DFT results

AlB2-type TiB2 in P6/mmm by PBEsol -> density of states within about 0.4 eV of the Fermi energy 0.138 states/eV per atom, direction-averaged Drude plasma frequency 3.587 eV, ab-plane unscreened plasma frequency 3.693 eV, ⟨ρλ⟩ (orientational average) 22.95 10⁻¹⁶ Ω m², basal-plane resistivity scaling figure of merit (ρ_0λ) 21.08 10⁻¹⁶ Ω m², ρ_0 × λ (∥ c) 27.88 10⁻¹⁶ Ω m²
Ti₃Ta₃C₂N₄ in P3m1, using the Ti₃V₃C₂N₄ cell parameters by r2SCAN -> density of states within about 0.4 eV of the Fermi energy 0.314 states/eV per atom
La₃SbBiAs in C2/c, at p = 1.5 GPa by HISS+SOC -> density of states within about 0.4 eV of the Fermi energy 0.115 states/eV per atom
TiPdSi in P6̄m2 by vdW-DF -> density of states within about 0.4 eV of the Fermi energy 0.668 states/eV per atom
ScHfZr₃ in Cm by rev-vdW-DF2 -> density of states within about 0.4 eV of the Fermi energy 1.410 states/eV per atom, ΔH_mix relative to ScZr₄ (I4/m) and ScHf₄ (I4/m) -8.215 meV/atom
WZr₃Se₄Te₄ in P3m1, using the WMo₃Se₄Te₄ cell parameters by SCAN+rVV10 -> density of states within about 0.4 eV of the Fermi energy 0.589 states/eV per atom
NbRhCo₂Ni₂ in Imm2 by PBEsol+SOC -> density of states within about 0.4 eV of the Fermi energy 1.345 states/eV per atom, highest spin magnetic moment among all atomic sites 1.282 Bohr magnetons, maximum absolute site-resolved orbital moment m_orb 0.066 Bohr magnetons
MgMnGe in P4/nmm by PBEsol -> density of states within about 0.4 eV of the Fermi energy 0.550 states/eV per atom, near-E_F spin polarization -11.72 %, highest Gamma-point phonon wavenumber of the calculated cell 299.4 cm^-1, highest spin magnetic moment among all atomic sites 2.073 Bohr magnetons; vs expt.: ordered moment 2.9 μB (powder, for Mn, 2 K, neutron diffraction)
V₂IrRh₅ in I4/mmm by r2SCAN -> density of states within about 0.4 eV of the Fermi energy 0.655 states/eV per atom, highest Gamma-point phonon wavenumber of the calculated cell 282.4 cm^-1, ΔH_mix relative to VIr₃ (Pm3̄m) and VRh₃ (Pm3̄m) -4.740 meV/atom
BaAlP2O8 in P-3m1 by LDA -> density of states within about 0.4 eV of the Fermi energy 0.480 states/eV per atom
HfTa₃Si₂ in Fmm2 by r²SCAN+SOC -> density of states within about 0.4 eV of the Fermi energy 0.503 states/eV per atom
SrCaLa₄C₂Sn₂ in I4/mmm by rev-vdW-DF2 -> density of states within about 0.4 eV of the Fermi energy 0.369 states/eV per atom
ZrSc2Pt3Pd3In3 in Imm2, +2% biaxial strain in the (100) plane, other dimensions held by PBEsol -> density of states within about 0.4 eV of the Fermi energy 0.532 states/eV per atom, elastic strain energy 14.03 meV/atom, average in-plane stress (tensile positive) 6.141 GPa
Zr₃B₄ in Immm by r²SCAN-L -> density of states within about 0.4 eV of the Fermi energy 0.442 states/eV per atom
CuNi2Si in I4/mcm, on the lattice of PtNi2Si by PBEsol -> density of states within about 0.4 eV of the Fermi energy 0.578 states/eV per atom
Ca₂Co₂O₅ in Ima2 by PBEsol (remark: not the ground state) -> density of states within about 0.4 eV of the Fermi energy 0.640 states/eV per atom, near-E_F spin polarization -46.46 %, highest spin magnetic moment among all atomic sites 2.480 Bohr magnetons
SrCu₂O₃ in Cmmm by HSE06 -> density of states within about 0.4 eV of the Fermi energy 0.222 states/eV per atom
Nb₂Co₃Ni₃ in C222 by PBEsol -> density of states within about 0.4 eV of the Fermi energy 1.028 states/eV per atom, near-E_F spin polarization -28.92 %, VRH shear modulus G 104.4 GPa, VRH Young's modulus 273.1 GPa, highest Gamma-point phonon wavenumber of the calculated cell 262.4 cm^-1, highest spin magnetic moment among all atomic sites 0.909 Bohr magnetons
Ba2PtCuSb2 in Amm2 by vdW-DF-C09 -> density of states within about 0.4 eV of the Fermi energy 0.439 states/eV per atom
Pd2CuSn in Fmmm by r2SCAN -> density of states within about 0.4 eV of the Fermi energy 0.376 states/eV per atom, highest Gamma-point phonon wavenumber of the calculated cell 208.4 cm^-1
In₃Al₅P₆Bi₂ in R3m by r2SCAN -> density of states within about 0.4 eV of the Fermi energy 0.127 states/eV per atom
ZrZn₅ in P2/m by HSE06 -> density of states within about 0.4 eV of the Fermi energy 0.323 states/eV per atom, highest Gamma-point phonon wavenumber of the calculated cell 224.2 cm^-1
Ta₉Sn₂Pb in C2/m by LDA -> density of states within about 0.4 eV of the Fermi energy 0.698 states/eV per atom
Y6Cd2AlIn3 in I4mm by HISS -> density of states within about 0.4 eV of the Fermi energy 0.447 states/eV per atom
β-niobium hemicarbide by PBEsol -> density of states within about 0.4 eV of the Fermi energy 0.493 states/eV per atom
Mn4Pt4BiSb3 in P-43m by r2SCAN -> density of states within about 0.4 eV of the Fermi energy 0.312 states/eV per atom, near-E_F spin polarization 37.30 %, VRH shear modulus G 32.80 GPa, VRH Young's modulus 89.71 GPa, elastic stiffness c11 144.5 GPa, elastic stiffness c12 97.21 GPa
Ba₂Zn₂GePb in Amm2 by PBEsol -> density of states within about 0.4 eV of the Fermi energy 0.411 states/eV per atom, highest Gamma-point phonon wavenumber of the calculated cell 189.6 cm^-1
Ir₅Ag in P4/mmm by PBEsol -> density of states within about 0.4 eV of the Fermi energy 0.914 states/eV per atom, highest Gamma-point phonon wavenumber of the calculated cell 210.0 cm^-1
Ca₂Rh₃Mg in R3̄m by HSE06 (remark: doubtful: the average over energy may be far from the value at the Fermi level itself, and can even change the other way) -> density of states within about 0.4 eV of the Fermi energy 0.428 states/eV per atom
Ba2HfTiRh2P4 in C222 by r²SCAN+SOC -> density of states within about 0.4 eV of the Fermi energy 0.410 states/eV per atom
CaMgPb in Pnma by HSE06 -> density of states within about 0.4 eV of the Fermi energy 0.107 states/eV per atom
Hg₅AuCu₂ in I4/mmm by r2SCAN -> density of states within about 0.4 eV of the Fermi energy 0.315 states/eV per atom, highest Gamma-point phonon wavenumber of the calculated cell 142.3 cm^-1